Computed values

We ran PET-OMAD-S (machine-learned potential) on In2Te5 (I4/m) (-3% (001) biaxial strain) and found that its lowest optical-branch frequency at the BZ center (negative for an imaginary mode) is 35.52 cm⁻¹.

We ran MACE-MPA-0 (machine-learned potential) on ZrV4W (F-43m) (remark: without LO-TO splitting) and found that its highest-frequency Γ mode without LO–TO splitting is 280 cm⁻¹.

When c-BP (ε_[110] = -2%, uniaxial) is calculated with GGA-PBEsol, the lowest optical-branch frequency at the BZ center (negative for an imaginary mode) is 812.1 cm⁻¹, the ⟨ε_∞⟩ is 9.346 and the long-wavelength refractive index n_∞ averaged over polarisation directions is 3.057. Experimentally, unstrained BP (F-43m) has a refractive index of 3 (at 632.8 nm, 298 K, Brewster angle). Experimentally, unstrained BP (zinc-blende, F-43m) has an electronic permittivity of 8.2.

When Pb3GeSSe3 (Cm) (lattice fixed to that of Pb3SnSSe3) is calculated with RS-DDH+SOC, the calculated direct gap E_g,dir is 0.684 eV.

When zinc-blende ZnS (F-43m) is calculated with PET-MAD-S 1.6 (machine-learned potential), the V/N is 19.6 Å3/atom. As measured, ZnS (F-43m) has a volume of 20.51 Å³/atom (diffraction).

We ran r²SCAN on MnRh2Ga (Fm-3m) (ε_[001] = +0.75%, uniaxial) and found that its lowest optical-branch frequency at the BZ center (negative for an imaginary mode) is 184.5 cm⁻¹.

When Li2SrGeSe2S2 (Fmm2) is calculated with r2SCAN+SOC, the CBM effective mass is 0.42 m0.

When TiTaCo2Si2 (Amm2) (-3.6% biaxial strain in (010), no Poisson relaxation) is calculated with MS1, the DOS within ~0.2 eV of E_F is 0.642 states/eV per atom, the total energy per atom referenced to zero strain is 47.65 meV atom⁻¹ and the average in-plane stress (tensile positive) is -17.41 GPa.

We ran LDA on Hf5TiS6 (P-62m) (-1% (0001) biaxial strain) and found that its DOS within ~0.4 eV of E_F is 0.155 states/eV per atom, its total energy per atom referenced to zero strain is 2.753 meV atom⁻¹ and its average in-plane stress (tensile positive) is -2.631 GPa.

We ran GGA-PBEsol on In4AuSb5 (Imm2) and found that its V/N is 33.4 Å3/atom.

We ran SevenNet-0+D3(BJ) (machine-learned potential) on M'-type YTaO4 and found that its V/N is 12.4 Å3/atom. Experiment gives it a volume of 12.21 Å³/atom (diffraction).

When HgZn7S4Se4 (P3m1) is calculated with GGA-PBEsol, the Debye temperature from elastic constants is 274.6 K.

We ran HSE12s on TaRhNiCu (I-4m2) and found that its DOS within ~0.2 eV of E_F is 0.385 states/eV per atom and its average band velocity magnitude at E_F is 5.770 10⁵ m/s.

When Zn7Se5Te2 (R3m) is calculated with r²SCAN (remark: without LO-TO splitting), the highest-frequency Γ mode without LO–TO splitting is 240 cm⁻¹.

We ran HISS on Ru2CoAl3 (P4/mmm) and found that its DOS within ~0.2 eV of E_F is 0.318 states/eV per atom.

When Ti2NiAu (P4mm) (+2.4% (100) biaxial strain) is calculated with GGA-PBEsol, the V/N is 15.0 Å3/atom.

We ran BLYP+SOC on Zr2CrAu (Fm-3m) (lattice fixed to that of Zr2MoAu) and found that its magnetic moment per atom is 0.00 μB/atom.

We ran PET-OMAD-S (machine-learned potential) on Ba2STe (R-3m) (remark: without LO-TO splitting) and found that its highest-frequency Γ mode without LO–TO splitting is 165 cm⁻¹.

We ran r²SCAN on TiNbMoGa (P4mm) and found that its V/N is 16.1 Å3/atom.

We ran r²SCAN on Cu6Ge2S (P-62m) and found that its E_f is 0.12 eV atom⁻¹.

We ran GGA-PBEsol on ZrVC (C2/m) and found that its bulk resistivity at room temperature is 39.0 μΩ-cm.

We ran WC on Zr5Co (P4/mmm) and found that its DOS within ~0.2 eV of E_F is 1.096 states/eV per atom.

We ran HISS on Ag2FeInO4 (C2/m) and found that its magnetic moment per atom is 0.00 μB/atom.

We ran SCAN on YZrF6 (Fm-3m) and found that its calculated band gap E_g is 0.00 eV.